PBEsol+U gives Mg<sub>5</sub>ZnS<sub>2</sub>Te<sub>4</sub> [#8] a harmonic mean of the directional hole effective masses of 0.686 mₑ. GGA-PBEsol predicts that VC<sub>2</sub> [#191] (cell parameters taken from VB<sub>2</sub>) has a net magnetic moment μ of 0.0 μB/atom. GGA-PBEsol predicts that Na<sub>2</sub>AgCl<sub>3</sub> [#139] has a volume per atom of 21 Å³/atom. PET-OMat-S (machine-learned potential) gives PdNiGeSi [#31] a volume per atom of 14 Å³/atom. HSE03 predicts that KMnF2Cl2 [P4/mmm] (remark: without LO-TO splitting) has a top zone-centre optical mode of 474 cm^-1. GGA-PBEsol gives Ga<sub>3</sub>AlAs<sub>3</sub>N [#160] an average DOS within approximately ±0.2 eV of the Fermi level of 0.080 states/eV per atom. BEEF-vdW predicts that Mo<sub>2</sub>Al<sub>2</sub>C [#194] has a formation energy of -0.2 eV atom⁻¹. r2SCAN+rVV10 predicts that TaV<sub>2</sub>Mn [#71] has a volume per atom of 14 Å³/atom. HSE gives cubic vanadium carbide an average DOS within approximately ±0.4 eV of the Fermi level of 0.381 states/eV per atom. revTPSS gives HfCu<sub>4</sub>Ga [#216] a volume per atom of 13 Å³/atom. GGA-PBEsol gives wurtzite ZnO [P63mc] (-1.5% biaxial strain in the (10-10) plane) a volume per atom of 12 Å³/atom. As measured, unstrained ZnO (P63mc) has a volume of 11.90 Å³/atom (298 K, diffraction). GGA-PBEsol gives ZrPtPd<sub>2</sub> [#123] a lowest optical-branch frequency at the BZ center (negative for an imaginary mode) of 132.0 cm^-1. HSE06+D3(BJ) gives ZnCu<sub>3</sub>O<sub>4</sub> [#221] an average DOS within approximately ±0.4 eV of the Fermi level of 0.422 states/eV per atom and a maximum zone-centre vibrational frequency of the computational cell of 497.9 cm^-1. HISS predicts that AgCu<sub>5</sub> [#123] (at p = 20 GPa) (remark: without LO-TO splitting) has a top zone-centre optical mode of 289 cm^-1. GGA-PBEsol predicts that MgLaMn2Al [I-4m2] has a lowest optical-branch frequency at the BZ center (negative for an imaginary mode) of 128.1 cm^-1. HSE12s gives W<sub>2</sub>P [#140] (cell parameters taken from W<sub>2</sub>B) a computed E<sub>gap</sub> of 0.0 eV. HSE gives ordered Cs<sub>0.5</sub>K<sub>0.5</sub>BiO<sub>2</sub> [#5] (remark: doubtful: it includes the strain energy of another functional's geometry) an excess enthalpy over a mechanical mixture of C2/c KBiO<sub>2</sub> and C2/c CsBiO<sub>2</sub> of 22.23 meV/atom. GGA-PBEsol predicts that In2Al2N3Sb [Pm] (+1.5% biaxial strain in the (100) plane) has an average DOS within approximately ±0.2 eV of the Fermi level of 0.190 states/eV per atom, a strain energy of 4.209 meV/atom and an average in-plane stress (tensile positive) of 2.615 GPa. r²SCAN predicts that Na2CuNbS4 [I-42m] has a formation energy of -1.0 eV atom⁻¹. HSE gives Cs<sub>2</sub>Na<sub>2</sub>OAt<sub>2</sub> [#139] (remark: without LO-TO splitting) a top zone-centre optical mode of 300 cm^-1. PBEsol+D3(BJ) predicts that Ba<sub>3</sub>AlO [#221] has an average DOS within approximately ±0.2 eV of the Fermi level of 0.909 states/eV per atom. GFN1-xTB (tight binding) predicts that ordered In<sub>0.5</sub>Ga<sub>0.5</sub>As<sub>0.75</sub>Sb<sub>0.25</sub> [#156] (at p = 1.5 GPa) (remark: without LO-TO splitting) has a top zone-centre optical mode of 259 cm^-1. PET-OMat-S (machine-learned potential) predicts that Nb<sub>3</sub>Co<sub>2</sub>Mg<sub>3</sub> [#189] has a formation energy of 0.1 eV atom⁻¹. r2SCAN+D3(BJ) gives vacancy-ordered double perovskite cesium zirconium bromide [#225] (cell parameters taken from Rb<sub>2</sub>ZrBr<sub>6</sub>) (remark: without LO-TO splitting) a top zone-centre optical mode of 231 cm^-1. r2SCAN+D3(BJ) predicts that Hf<sub>2</sub>ZrVN<sub>4</sub> [#47] has a formation energy of -1.8 eV atom⁻¹. r²SCAN gives ordered Ba<sub>2</sub>PCl<sub>0.5</sub>Br<sub>0.5</sub> [#10] (remark: doubtful) an average electron effective mass of 0.48 mₑ. OFR2 predicts that Ti<sub>3</sub>Ru<sub>4</sub>Cu [#166] (cell parameters taken from Ti<sub>3</sub>Ru<sub>4</sub>Al) has an average DOS within approximately ±0.2 eV of the Fermi level of 0.699 states/eV per atom. r²SCAN predicts that HgCd<sub>5</sub>Se<sub>2</sub>Te<sub>4</sub> [#156] has a volume per atom of 33 Å³/atom. GGA-PBEsol predicts that CaPtPb<sub>2</sub>O<sub>6</sub> [#65] has a volume per atom of 14 Å³/atom. GGA-PBEsol predicts that SrMgInZn [#160] has a volume per atom of 27 Å³/atom. LDA gives BaPdTe [F-43m] (on the lattice of CaPdTe) a computed E<sub>g</sub> (direct) of 1.375 eV. HSE predicts that ordered In<sub>0.25</sub>Ga<sub>0.5</sub>Al<sub>0.25</sub>Sb [#156] has a computed E<sub>g</sub> (direct) of 0.565 eV.